Ag2TiSe3 (Imm2)
functional: PBEsol
volume: 25 Å³ per atom

Mg$_2$HfTiO$_6$ (magnesium hafnium titanium oxide) (R3, #146), uniaxial strain ∥ [0001]: +1.5%
functional: r²SCAN
volume: 11 Å³ per atom

Ga2PSb (C2/m)
functional: PBEsol
volume: 20 Å³ per atom

Sn$_2$TiO$_4$ (tin titanium oxide) (P-3m1, #164)
functional: CAM-B3LYP
volume: 17 Å³ per atom

ZnCdSn$_3$O$_8$ (zinc cadmium tin oxide) (Cm, #8), uniaxial strain ∥ [010]: +1.5%
functional: PBEsol
volume: 13 Å³ per atom

Sr$_3$Ga$_3$Ge$_2$SbO$_{14}$ (P321, #150), -1.5% (0001) biaxial strain
functional: r²SCAN+D3(BJ)
volume: 13 Å³ per atom

rock-salt YN (Fm-3m), +1.5% uniaxial strain along [001]
functional: PBEsol
volume: 14 Å³ per atom
measured: unstrained YN (Fm-3m): volume = 14.65 Å³/atom (diffraction)

Zn$_2$CdHgS$_4$ (zinc cadmium mercury sulfide) (P-42m, #111)
functional: Stillinger-Weber (force field)
volume: 22 Å³ per atom

Sr$_4$N$_2$HCl (R-3m, #166)
functional: PET-MAD-S 1.6 (machine-learned potential)
volume: 22 Å³ per atom

Mg2ZnSe2Te (I-4m2)
functional: PET-OMat-S (machine-learned potential)
volume: 28 Å³ per atom

intermetallic PdCd$_2$Ga (Fmmm, #69)
functional: HISS
volume: 18 Å³ per atom

Ga$_7$N$_3$Sb$_4$ (R3, #146)
functional: HSE06
volume: 19 Å³ per atom

TiTaGe$_2$As$_2$ (P4mm, #99)
functional: HSE06
volume: 17 Å³ per atom

Hf$_2$ZrCrN$_2$ (hafnium zirconium chromium nitride) (Amm2, #38)
functional: HSE06
remark: doubtful
volume: 15 Å³ per atom

TaWSe$_3$Te (P3m1, #156), +1.5% (0001) biaxial strain
functional: r²SCAN+rVV10
volume: 23 Å³ per atom

intermetallic ScPdAu$_4$ (C2/m, #12)
functional: PBEsol
volume: 17 Å³ per atom

CsRbMg$_2$P$_2$ (cesium rubidium magnesium phosphide) (P4mm, #99)
functional: r²SCAN
volume: 28 Å³ per atom

intermetallic MgTiIrAl (F-43m, #216)
functional: r²SCAN
volume: 15 Å³ per atom

LaSi$_2$NbO$_8$ (I-4m2, #119)
functional: LDA
volume: 12 Å³ per atom

Sr$_2$ScTaO$_6$ (strontium scandium tantalum oxide) (P4/mmm, #123)
functional: LAK
volume: 14 Å³ per atom

zincblende mercuric selenide
functional: PET-OMat-S (machine-learned potential)
volume: 31 Å³ per atom
measured: volume = 27.98 Å³/atom (diffraction)

zinc-blende CdS (F-43m), +2% uniaxial strain along [001]
functional: PBEsol
volume: 25 Å³ per atom
measured: unstrained CdS (F-43m): volume = 24.81 Å³/atom (diffraction)

Hf2ZnN (R-3m), -2.4% biaxial strain in the (0001) plane
functional: r²SCAN
volume: 15 Å³ per atom

intermetallic AgCu$_2$Al (I4/mmm, #139)
functional: r²SCAN
volume: 14 Å³ per atom

CuIn$_2$AsS$_2$ (I-4m2, #119)
functional: r²SCAN
volume: 24 Å³ per atom

CuAgS$_2$C$_2$O$_6$F$_6$ (R3, #146)
functional: rVV10
volume: 14 Å³ per atom

BaHBrCl (Pm, #6), at 1 gigapascals
functional: SevenNet-l3i5 (machine-learned potential)
volume: 27 Å³ per atom

MgRh$_3$B (magnesium rhodium boride) (Pm-3m, #221)
functional: LAK
volume: 14 Å³ per atom

K$_4$IClBr$_2$ (I-4, #82)
functional: PBEsol
volume: 49 Å³ per atom

Pb$_2$SeTe (P-3m1, #164)
functional: MACE-MPA-0 (machine-learned potential)
volume: 41 Å³ per atom

intermetallic Ti$_3$NbIn$_2$ (P4/mmm, #123), at 10 gigapascals
functional: LDA
volume: 16 Å³ per atom

Sc$_3$In$_2$YN$_6$ (scandium indium yttrium nitride) (P2/m, #10)
functional: PET-OMAD-S (machine-learned potential)
volume: 12 Å³ per atom